DFT results

formula; symmetry; functional; cell volume per atom [Å³/atom]; lab value
TlInTe; #164; r2SCAN+rVV10; 32; -
LiCuMg₂N₂; #160; r2SCAN; 11; -
SiBrCl; #11; r2SCAN+rVV10; 30; -
zinc-blende CdTe; F-43m; HSE06; 36; volume = 34.01 Å³/atom (diffraction)
Na₂CuSbSe₃; #198; r2SCAN+rVV10; 25; -
NaSrP; P-62m; HSE06; 25; -
CaMg; #221; LDA; 29; -
ε-HfH₂; -; r2SCAN; 9; volume = 8.79 Å³/atom (diffraction)
CuGaBr₄; #112; r2SCAN+rVV10; 28; -
Ca₃BN₃; #123; r2SCAN; 15; volume = 14.78 Å³/atom (diffraction)
La₂Bi; #139; r2SCAN+rVV10; 34; -
2H-MoTe₂; #194; r2SCAN+rVV10; 26; volume = 24.96 Å³/atom (diffraction)
Zr₂PN; #194; PBEsol; 15; -
ZnSiO₃; #167; HSE06; 8; ZnSiO3 (C2/c): volume = 11.05 Å³/atom (diffraction)
NaBiCl₄; #2; r2SCAN+rVV10; 26; -
A15 Mo₃Ir; -; PBEsol; 15; -
bcc Tl; -; r2SCAN+rVV10; 29; volume = 29.25 Å³/atom (diffraction)
NaInTe2; R-3m; r2SCAN+rVV10; 30; NaInTe2 (I4/mcm): volume = 31.53 Å³/atom (diffraction)
LiCa₂PdH₆; #225; r2SCAN; 10; -
Ti₃Pt; #223; r2SCAN; 16; volume = 15.91 Å³/atom (diffraction)
Zr₃AsSe₃; #176; r2SCAN; 26; -
Ra₂P₂Se₆; #14; r2SCAN+rVV10; 30; -
FeCu₂P₂; #12; r2SCAN; 14; -
NiSi₂P₂; #14; r2SCAN+rVV10; 15; -
SrMg4Sn3; P4/mmm; r2SCAN; 27; -
SrPtH₄; #123; r2SCAN; 13; -
Rb2NaTlF6; Fm-3m; r2SCAN; 17; -
CuPSe3; P-31m; r2SCAN; 21; -
Ni₂H₃AsO₆; #8; r2SCAN+rVV10; 9; -
LiLa₂Ru; #225; r2SCAN; 24; -
MgMnBr6; R-3; r2SCAN+rVV10; 26; -
SrZnSb2; P4/nmm; PBEsol; 27; SrZnSb2 (Pnma): volume = 28.08 Å³/atom (diffraction)